B1 InN (001), 4.7 Å film by GGA-PBE -> N(E) within ~0.2 eV of E_F 0.101 states/eV per atom
ordered ZnSe0.5Te0.5 (P3m1) by PBE+D3(BJ) -> reciprocal of the direction-averaged inverse hole effective mass 0.196 m0
FeCo3Ni4B4 (Amm2) by vdW-DF-cx (remark: doubtful: it includes the strain energy of another functional's geometry) -> energy of mixing ΔE_mix (reference states: FeNiB and CoNiB, both in space group Fmmm) 4.019 meV atom⁻¹
ordered Ba0.5Sr0.5PtSb3 (C2), neutral vacancy on the Pt sublattice (site 1 of 2), 30-atom cell, from the pure elements by GGA-PBE -> defect formation energy 1.03 eV
BiC2Nb (R3m) by HSE06@PBE -> calculated VBM–CBM gap 0.87 eV
Br3CsV (P6_3/mmc) by SCAN (remark: not the ground state; doubtful: it includes the strain energy of another functional's geometry) -> E_f -1.75 eV/atom
CaLi2Si (P4/mmm) by SevenNet-l3i5 (machine-learned potential) -> minimum optical phonon frequency ω_min at the Γ point (imaginary modes negative) 110.8 cm-1
D019 SnTi3 (P6_3/mmc), neutral vacancy on the Sn sublattice, 24-atom cell by GGA-PBEsol (remark: doubtful: the average over energy may be far from the value at the Fermi level itself, and can even change the other way) -> N(E) within ~0.4 eV of E_F 1.252 states/eV per atom
YSc2N3 (Pmmm), Ti substituting for Y, 1 in 4 by GGA-PBEsol -> lattice parameter along the a axis 3.209 Å, unit-cell edge length b 4.552 Å, cell length c 9.637 Å, avg. dopant–NN distance (6 neighbors) 2.159 Å, per-atom volume change ΔV/V_0 -4.160 %
C2SiTi (P3m1), Fe atom occupying a Si lattice site (site 4 of 4), 1 in 12 by GGA-PBEsol (remark: doubtful: it includes the strain energy of another functional's geometry) -> energy of substitution 2.96 eV
Cs2MnF6 (Fm-3m) by HSE -> calculated VBM–CBM gap 5.43 eV
BaO3Zr (Imma) by rigid-ion Morse (force field) (remark: doubtful) -> cell volume per atom 14.8 Å^3/atom [experiment: BaO3Zr (Pm-3m): volume = 14.73 Å³/atom (diffraction)]
α-GeSe (Pnma), sheet, 1 layer by rev-vdW-DF2 -> E_vac − E_VBM 4.68 eV [experiment: GeSe (orthorhombic (GeS-type, Pnma)): ionisation energy = 5.47 eV (photoemission)]
Rh2Sn (Pnma), Al atom occupying a Sn lattice site, 1 in 8 by GGA-PBEsol -> energy of substitution -0.75 eV
stannite Cu2HgSiTe4 (I-42m), neutral vacancy on the Hg sublattice, 32-atom cell, from the pure elements by AM05 (remark: doubtful: it includes the strain energy of another functional's geometry) -> defect formation energy 1.13 eV
ordered W0.5Mo0.5S1.5Se0.5 (P3m1), Fe atom occupying a Mo lattice site, 1 in 4 by PBE0 (remark: doubtful) -> calculated largest gap near E_F 0.761 eV
Al14NiPt (Cmmm) by GGA-PBE (remark: doubtful: it includes the strain energy of another functional's geometry) -> energy of mixing ΔE_mix (reference states: NiAl7 and PtAl7, both in space group C2/m) 1.807 meV atom⁻¹
orthorhombic CaCl2 (Pnnm), (010) surface, 16.2 Å film by r²SCAN -> surface energy per unit area 0.32 J/m2
spinel CoO4Rh2 by GGA-PBEsol -> volumetric mass density 7.268 g/cm³, average nearest-neighbor distance 1.971 Å, lattice parameter along the a axis 8.438 Å, mean interatomic distance between cobalt and its 4 nearest neighbouring atoms 1.941 Å [experiment: a = 8.501 Å (spinel, quenched from 1073 K, X-ray diffraction)]
As2Mo (100) (C2/m), 15.8 Å film by r²SCAN -> N(E) within ~0.2 eV of E_F 0.472 states/eV per atom
ordered WS1.5Se0.5 (Cm), free-standing 2D crystal, 2 layers by PBE+D3(BJ) (remark: doubtful) -> E_vac − E_VBM 5.53 eV
ordered Al0.75In0.25N (P-43m) by MACE-MPA-0 (machine-learned potential) -> bulk modulus K 186 GPa
In2SeS (R3m), sheet, 2 layers by r²SCAN+D3(BJ) -> E_vac − E_VBM 6.08 eV
CsCl-type CsI (Pm-3m), (110) surface, 12.7 Å film by PBE+D3(BJ) -> EA 1.42 eV [experiment: CsI (Pm-3m): electron affinity = 0.1 eV]
LiMgPdSn-type AlCoFeV (110), 8.0 Å film by GGA-PBEsol -> N(E) within ~0.2 eV of E_F 0.813 states/eV per atom, spin polarization around the Fermi energy 0.46 %, largest atomic spin magnetic moment 0.609 μ_B
Cd2HgS2Se (11-20) (P3m1), 6.4 Å film by GGA-PBE -> EA 4.41 eV
PtSeTe (P3m1), Sb atom occupying a Te lattice site, 1 in 9 by GGA-PBE -> energy of substitution 0.10 eV
ilmenite-type CdO3Ti (10-11), 17.3 Å film by r²SCAN (remark: doubtful: it includes the strain energy of another functional's geometry) -> surface energy per unit area 1.20 J/m2
Fe6Ge4Li (R-3m) by GGA-PBEsol -> N(E) within ~0.4 eV of E_F 0.738 states/eV per atom, largest atomic spin magnetic moment 1.859 μ_B
Ga2InP3 (P3m1), Ti atom occupying a Ga lattice site (site 1 of 2), 1 in 8 by r²SCAN (remark: doubtful) -> net spin magnetic moment per cell 0.998 μ_B, largest atomic spin magnetic moment 0.752 μ_B
Cu2ZnGeTe4 (I-4), Li substituting for Zn, 1 in 5 by PET-OMAD-S (machine-learned potential) -> energy of substitution -0.61 eV
rhombohedral perovskite KNbO3, Sr atom occupying a K lattice site, 1 in 7 by GGA-PBEsol (remark: doubtful) -> energy of substitution -2.48 eV